First-principles data

1. CaAuP (calcium gold phosphide) in Cmcm, No. 63: DFT-r2SCAN calculated band gap 0.00 eV
2. intermetallic NbMo2Pt in P42/mmc, No. 131: DFT-PBEsol calculated band gap 0.00 eV
3. LaTiTaO6 (lanthanum titanium tantalum oxide) in P-31c, No. 163: DFT-HSE06 calculated band gap 5.24 eV
4. anatase HfO2, external pressure of 12 GPa: DFT-r2SCAN calculated band gap 5.08 eV; vs expt.: HfO2 (monoclinic, P21/c) at ambient pressure: band gap 5.31 eV (powder, 300 K, diffuse reflectance)
5. orthorhombic ZnGeN2 in Pna21: DFT-PBEsol calculated band gap 1.81 eV; vs expt.: band gap 3.4 eV (vapor-liquid-solid grown, photoluminescence)
6. AgHSe in Aem2, +3% biaxial strain in the (100) plane, other dimensions held: HSE06+D3(BJ) (remark: doubtful: it relaxed to a cell whose proportions differ from the given one's by over 8%) calculated band gap 2.18 eV
7. B8 BeS: rMGGAC calculated band gap 2.22 eV; vs expt.: BeS (F-43m): band gap 5.5 eV
8. PdAu2InSb (palladium gold indium antimonide) in P3m1, No. 156: MS-PBEl calculated band gap 0.00 eV
9. SnHfO3 (tin hafnium oxide) in P21/m, No. 11: TPSSh calculated band gap 2.34 eV
10. In2O3 in C2/m, +3% uniaxial strain along [100], other dimensions held: DFT-r2SCAN calculated band gap 1.00 eV; vs expt.: unstrained In2O3 (bixbyite): optical gap 3.7 eV (onset of strong direct absorption, not the fundamental gap, optical absorption)
11. KPS in P21/m: DFT-HSE06 calculated band gap 1.12 eV
12. AlNbO4 (aluminum niobium oxide) in F-43m, No. 216: DFT-HSE06 calculated band gap 6.62 eV
13. pyrite-type GeN2: SCAN calculated band gap 2.78 eV
14. GeMgN2 in R-3m, No. 166: r2SCAN0 calculated band gap 4.85 eV; vs expt.: GeMgN2 (Pna21): band gap 4.28 eV (film, optical transmittance)
15. C2Mg2ScSn2Ti3 in Fmmm, No. 69: DFT (LDA) calculated band gap 0.00 eV
16. BeCd3Te4 (beryllium cadmium telluride) in P-43m, No. 215: DFT-HSE06 calculated band gap 2.03 eV
17. Sn2Ge3S2Te3 in Cm, +1% uniaxial strain along [100], other dimensions held: mBJ calculated band gap 0.73 eV
18. AuSnAs (gold tin arsenide) in R3m, No. 160: PBE0 calculated band gap 1.84 eV
19. intermetallic TaNi5 in P-62m, No. 189, under uniaxial strain of -4.5% in the [0001] direction, other dimensions fixed: DFT-HSE06 calculated band gap 0.00 eV
20. ZrNbCN in P21/m: DFT-HSE06 calculated band gap 0.00 eV
21. As4Ga3In2Sb in R3m, No. 160: SG4 calculated band gap 0.00 eV
22. MgHgTe2 (magnesium mercury telluride) in Pmn21, No. 31, external pressure of 4 GPa: DFT-HSE06 (remark: doubtful: two programs disagree under PBEsol) calculated band gap 1.61 eV
23. AgVO3 (silver vanadium oxide) in R-3c, No. 167: vdW-DF3-opt1 calculated band gap 0.00 eV
24. L1₁-ordered CuPt, external pressure of 6 GPa: DFT-HSE06 calculated band gap 0.00 eV
25. intermetallic NbGa in Cmcm, No. 63, biaxially strained by -1.5% in the (010) plane, cell otherwise fixed: HSEsol calculated band gap 0.00 eV
26. intermetallic Ir2RhAl3 in Cmmm, No. 65: HISS+SOC calculated band gap 0.00 eV
27. PdGe (palladium germanide) in P4/nmm, No. 129: optB88-vdW calculated band gap 0.00 eV
28. Cu3Hg2In3Te8 (copper mercury indium telluride) in P-4, No. 81: DFT-HSE06 calculated band gap 0.73 eV
29. ICl3 in P-1: DFT (LDA) calculated band gap 1.61 eV
30. Ga2Te5 (gallium telluride) in I4/m, No. 87: DFT-HSE06 calculated band gap 1.64 eV; vs expt.: Ga2Te5 (I4/m): smallest direct gap 1.36 eV (film, optical absorption corrected for scattering)
31. HfPt2Se5Te in Cm, No. 8: DSH+SOC calculated band gap 0.73 eV
32. Hf2GaC in P63/mmc: MS0 calculated band gap 0.00 eV